Si1.875Fe1.125N4 (No. 176), randomly substituted solid solution by r2SCAN -> V/N 11 A^3/atom
NaCl-type ZrAs by r2SCAN -> V/N 20 A^3/atom [measured: ZrAs (P63/mmc): volume 20.16 Å³/atom (diffraction)]
ZnVAlO4 (I41/amd), random alloy by r2SCAN+U -> V/N 10 A^3/atom
La0.875Y0.125VO4 (I41/amd), random alloy by r2SCAN -> V/N 15 A^3/atom
Cu0.35Ag0.65GaTe2 (No. 122), randomly substituted solid solution by r2SCAN+rVV10 -> V/N 29 A^3/atom
Sc3SeS2 (Immm) by r2SCAN -> V/N 19 A^3/atom
WTe1.867S0.133 (No. 194), randomly substituted solid solution by r2SCAN+rVV10 -> V/N 25 A^3/atom
Mn3.75Zr1.25Si3 (No. 193), randomly substituted solid solution by r2SCAN -> V/N 15 A^3/atom